Computed values

Q: What does vdW-DF3-opt1 give for LiAg2NbSeS3 [Cm]?
A: The atomic volume is 26.4 Å3/atom.

Q: What does DFT-r2SCAN give for BeZn2S3 [Imm2]?
A: The atomic volume is 17.7 Å3/atom.

Task: estimate the r2SCAN+D3(BJ)-ATM+SOC result for Li2ThBr2I4 [C2/m].
Answer: atomic volume 40.0 Å3/atom

Task: estimate the r2SCAN+SOC result for Mg2Sc2Zr [I4/mmm].
Answer: atomic volume 23.5 Å3/atom

Q: What does SOGGA11 give for MgCd2SSe2 [Cmc21]?
A: The atomic volume is 28.7 Å3/atom.

Task: estimate the DFT-PBEsol result for TaWMo2C4 [P2/m].
Answer: atomic volume 10.4 Å3/atom

Q: What does MACE-MPA-0 (machine-learned potential) give for wurtzite ZnTe [P63mc] (+2% biaxial strain in the (11-20) plane)?
A: The atomic volume is 30.7 Å3/atom.
In experiments on unstrained ZnTe (P63mc), the volume is 27.59 Å³/atom (diffraction).

Task: estimate the rSCAN result for NbWMo2 [P4/mmm].
Answer: atomic volume 16.2 Å3/atom

Q: What does DFT-PBEsol give for half-Heusler TiPdGe?
A: The atomic volume is 17.0 Å3/atom.
Measurements on TiPdGe (P-62m) find a volume of 15.52 Å³/atom (293 K, diffraction).

Task: estimate the HSE12s result for wolframite-type nickel molybdate [P2/c] (biaxially strained by -2% in the (010) plane) (remark: not the ground state).
Answer: atomic volume 10.3 Å3/atom

Task: estimate the DFT-PBEsol result for BeZnTe2 [R3m] (biaxially strained by +3% in the (0001) plane).
Answer: atomic volume 26.1 Å3/atom

Task: estimate the OFR2 result for Hf2NbN2 [R-3m].
Answer: atomic volume 13.3 Å3/atom

Task: estimate the DFT (LDA) result for SrSeO4 (strontium selenate) [I41/a] (biaxially strained by -1.5% in the (001) plane).
Answer: atomic volume 13.0 Å3/atom
Experiment gives unstrained SrSeO4 (P21/c) a volume of 14.52 Å³/atom (diffraction).

Task: estimate the DFT-r2SCAN result for MoCuFeAl [P4mm].
Answer: atomic volume 12.6 Å3/atom

Q: What does optB88-vdW give for NiSn [P63/mmc]?
A: The atomic volume is 17.7 Å3/atom.
When NiSn (P63/mmc) is measured, the volume is 18.18 Å³/atom (diffraction).

Q: What does DFT-PBEsol give for InGa2AlP4 [I-4]?
A: The atomic volume is 21.4 Å3/atom.

Task: estimate the AM05 result for SrPtGe3 [Fmm2].
Answer: atomic volume 20.3 Å3/atom

Q: What does DFT-PBEsol give for CsCuSe [Cmcm]?
A: The atomic volume is 35.3 Å3/atom.

Q: What does DFT-r2SCAN give for In4AlNSb4 [R3m]?
A: The atomic volume is 30.2 Å3/atom.

Task: estimate the PET-MAD-S 1.6 (machine-learned potential) result for ZrNb3N4 [Pm-3m].
Answer: atomic volume 11.1 Å3/atom

Task: estimate the DFT-r2SCAN result for Cu2CdSnS2Te2 [Fmm2].
Answer: atomic volume 25.5 Å3/atom

Task: estimate the SOGGA result for Ca6Mg2N [Fm-3m].
Answer: atomic volume 29.6 Å3/atom

Q: What does PET-OMat-S (machine-learned potential) give for SrAg2S2 [P-3m1]?
A: The atomic volume is 22.7 Å3/atom.

Task: estimate the TM result for 211 MAX phase vanadium aluminum carbide (biaxially strained by -0.5% in the (11-20) plane).
Answer: atomic volume 11.7 Å3/atom